Task: estimate the DFT-r2SCAN result for monoclinic CsBa2SnS4Cl in No. 14.
Answer: crystal cohesive energy 4.16 eV atom⁻¹

Q: What does DFT-r2SCAN give for CeNi2Al3 in P6/mmm?
A: The crystal cohesive energy is 4.63 eV atom⁻¹.

Q: What does DFT-r2SCAN give for orthorhombic MoPt in No. 51?
A: The crystal cohesive energy is 5.98 eV atom⁻¹.

Q: What does DFT-r2SCAN give for triclinic Ce6Si4S17 in No. 2?
A: The crystal cohesive energy is 5.16 eV atom⁻¹.

Q: What does r²SCAN+rVV10 give for orthorhombic FeSO4 in No. 62?
A: The crystal cohesive energy is 4.74 eV atom⁻¹.

As measured, MgS (Fm-3m) has a cohesive energy of 185 kcal/mol (six-coordinate structure).
Task: estimate the DFT-r2SCAN result for rocksalt MgS.
Answer: crystal cohesive energy 4.00 eV atom⁻¹

Measurements on Ag (Fm-3m) find a cohesive energy of 2.96 eV per atom (with the zero-point energy taken out).
Task: estimate the DFT-r2SCAN result for Ag.
Answer: crystal cohesive energy 2.87 eV atom⁻¹

Q: What does r²SCAN+rVV10 give for hexagonal YInO3 in No. 185?
A: The crystal cohesive energy is 6.02 eV atom⁻¹.

Task: estimate the DFT-r2SCAN result for Ta4AlC3 MAX phase.
Answer: crystal cohesive energy 7.90 eV atom⁻¹

Measurements on KOH (P21/m) find a cohesive energy of 980.82 kJ/mol, or 3.3885 eV per atom (298 K).
Q: What does diffusion Monte Carlo give for monoclinic KOH in No. 14 (single point on the r2SCAN geometry)?
A: The crystal cohesive energy is 3.46 eV atom⁻¹.

Measurements on CaI2 (P-3m1) find a cohesive energy of 221.3 kcal/mol.
Q: What does r²SCAN+rVV10 give for trigonal CaI2 in No. 164?
A: The crystal cohesive energy is 3.56 eV atom⁻¹.

Task: estimate the DFT-r2SCAN result for tetragonal Nb5Si3 in No. 140.
Answer: crystal cohesive energy 6.49 eV atom⁻¹

Experimentally, LiF (Fm-3m) has a cohesive energy of 849 kJ/mol, or 4.4 eV per atom (298 K, enthalpy of atomization at 25 C).
Task: estimate the r²SCAN+rVV10 result for LiF in Fm-3m.
Answer: crystal cohesive energy 4.46 eV atom⁻¹

Q: What does DFT-r2SCAN give for HfMo2 in Fd-3m?
A: The crystal cohesive energy is 6.04 eV atom⁻¹.

Task: estimate the DFT-r2SCAN result for K3B6O10Br in R3m.
Answer: crystal cohesive energy 6.01 eV atom⁻¹

Q: What does DFT-r2SCAN give for chalcopyrite ZnSnP2 in I-42d?
A: The crystal cohesive energy is 3.15 eV atom⁻¹.